DFT results

crystal	symmetry	case	functional	remark	volume [Å³/atom]	observed
CdSb2	P43212	-	PET-OMAD-S+D3(BJ) (machine-learned potential)	-	33.6	-
RuNiCaGe2	I-4m2	-	DFT-LDA	-	16.5	-
AlGa2AsSb2	Imm2	-	r2SCAN meta-GGA	-	26.8	-
1T-palladium diselenide	-	under uniaxial strain of +1% in the [0001] direction	HSE06 hybrid DFT	-	20.4	unstrained PdSe2 (Pbca): volume = 21.20 Å³/atom (diffraction)
YLaMg4	F-43m	-1.5% equibiaxial strain in (110)	r2SCAN meta-GGA	-	26.6	-
Ga3PAsSb	Cm	-	HSE06 hybrid DFT	-	24.0	-
Ni2LuSi2	I4/mmm	under uniaxial strain of -2% in the [100] direction	HSE03+SOC	-	14.2	-
Mo6GeSi2	P-62m	-	DFT-LDA	-	14.3	-
LiScTe2	P-3m1	-	HSE06 hybrid DFT	-	25.7	-
LiPd7	Fm-3m	-	r2SCAN meta-GGA	-	14.6	-
strontium orthogermanate	Fddd	-	r2SCAN+D3(BJ)-ATM	-	15.9	-
Cu3As2O8	P-1	-	r2SCAN meta-GGA	not the ground state	11.8	Cu3As2O8 (P21/c): volume = 11.37 Å³/atom (diffraction)
molybdenum dinitride	P63/mmc	at p = 20 GPa	PET-OMat-S+D3(BJ) (machine-learned potential)	-	8.9	-
MoW4	P-1	-	BEEF-vdW	-	16.1	-
beta-tungsten disilicide	-	-	PET-OMAD-S (machine-learned potential)	-	13.3	WSi2 (I4/mmm): volume = 13.48 Å³/atom (diffraction)
HfYP2	R-3m	-	DFT-LDA	-	19.0	-